YAgO2 [P63/mmc] / derived from HSE06, and from the study of doping limits (r2SCAN, against HSE06's band edges) / width of the Fermi-level window between the doping limits: 2.15 eV
K3Bi2 [C2/c] / r2SCAN+rVV10 / D_calc: 4.40 g/cm³ / energy above the lowest-energy combination of other phases: 20 meV/atom / cohesive energy Ec: 2.04 eV/atom / electronic DOS g(EF): 0.76 per eV per atom
ordered KBr0.2Cl0.8 [R-3m] / TDDFT on the F centre (PBE0, in an embedded cluster) / TDDFT mean energy of the F-centre absorption band: 2.40 eV / photon energy hν of the lowest F-centre band component (TDDFT): 2.23 eV / F-band splitting from TDDFT: 0.26 eV
LN-type ZnTiO3 / hybrid DFT (HSE06) / minimum direct CB1–CB2 splitting near the CBM (HSE06, up to 5 eV): 0.00 eV
NbPt2 [Immm] / DFT (r2SCAN) / volume per atom: 15.8 Å³ per atom; vs measured: volume 15.60 Å³/atom (diffraction)
LuScN2 [R-3m] / HSE06 with spin-orbit coupling where it matters, at 300 K / conduction-band DOS effective mass from HSE06: 0.65 m_e
Sc3CuGa2 [P-3m1] / DFT (r2SCAN) / modulus of elasticity in shear: 41 GPa / elastic modulus: 108 GPa
RbNbSBr4 [C2] / DFT (r2SCAN) / formation enthalpy: -1.33 eV/atom
NiGeO3 [R-3] / DFT (r2SCAN) / formation enthalpy: -1.57 eV/atom
Bi3AlS6 [P21/m] / r2SCAN+rVV10 / D_calc: 5.74 g/cm³ / energy above the lowest-energy combination of other phases: 86 meV/atom / cohesive energy Ec: 3.55 eV/atom
m-Li2ZrO3 / an optimally tuned hybrid with spin-orbit coupling / computed band gap: 6.40 eV; vs measured: smallest direct gap 5.5 eV (powder, UV-vis diffuse reflectance)
BaSrZrNbO6 [P4mm] / DFT (r2SCAN) / formation enthalpy: -3.32 eV/atom
h-YInO3 / DFT (r2SCAN) / magnetic moment per atom: 0.00 μ_B/atom
Cu2CoO5 [C2/c] / DFT (r2SCAN) / magnetic moment per atom: 0.00 μ_B/atom
Mn2Al13 [P-1], (1-10) surface plane / DFT (r2SCAN) / surface formation energy: 1.17 J m⁻²
Pd3CuGa [Cmcm] / r2SCAN+rVV10 / D_calc: 10.93 g/cm³ / energy above the lowest-energy combination of other phases: 4 meV/atom / cohesive energy Ec: 4.55 eV/atom / electronic DOS g(EF): 0.27 per eV per atom
Ta3Zn2N [P4_132] / DFT (r2SCAN) / elongation of the equilibrium crystal shape: 1 / flatness of the equilibrium crystal shape: 1 / mean surface energy of the equilibrium morphology: 2.64 J m⁻² / nanoparticle formation energy (size 5 nm): -0.334 eV/atom / ECS sphericity: 0.98
FeCo3 [Fm-3m], (100) surface / DFT (r2SCAN) / surface formation energy: 2.68 J m⁻²
NdRuGe [P4/nmm] / DFT (r2SCAN) / modulus of elasticity in shear: 45 GPa / elastic modulus: 114 GPa
MgSi [P2_1/m] / DFT (PBEsol) / volume per atom: 18.7 Å³ per atom
ZnIn2SnP4 [I-4], (110) surface plane / r2SCAN+rVV10 (remark: may be polar) / surface formation energy: 0.95 J m⁻²
VFe3Al2 [Cmmm], (010) surface plane / RPBE / ΔE_O (RPBE): -1.393 eV
Ag2HgSnTe4 [I-4], (101) surface plane / r2SCAN+rVV10 / surface formation energy: 0.35 J m⁻²
BaCa2Cl6 [P-31m] / hybrid DFT (HSE06) / computed band gap: 7.03 eV
double perovskite Sr2GdRuO6, neutral O-site vacancy, O-rich / DFT (r2SCAN) / formation energy E_f: 4.13 eV
Ba3Si6O9N4 [P3] / G0W0 with the Bethe-Salpeter equation (from r2SCAN) / lowest zero-momentum exciton energy EX (G0W0/BSE): 6.46 eV / computed Eb of the optical-gap exciton: 0.93 eV
Fe5Ir3 [Cmmm] / OFR2 / volume per atom: 12.6 Å³ per atom
fluorite-type HgF2 / r2SCAN+rVV10 / magnetic moment per atom: 0.00 μ_B/atom
nickeline (NiAs) [P63/mmc], (10-12) surface, no spin / DFT (PBEsol) / workfunction: 5.01 eV
RbBa2Cr2F11 [I4/mmm] / r2SCAN+U / formation enthalpy: -3.55 eV/atom
NbSeS [Pnma] / r2SCAN+rVV10 / formation enthalpy: -1.11 eV/atom
scheelite-type LuVO4 [I4_1/a] / hybrid DFT (HSE06) / computed minimum direct band gap: 4.33 eV / D_calc: 7.06 g/cm³ / energy above the lowest-energy combination of other phases: 44 meV/atom; vs measured: LuVO4 (I41/amd): band gap 3.87 eV (luminescence excitation spectra); LuVO4 (zircon type, I41/amd): density 6.23 g/cm³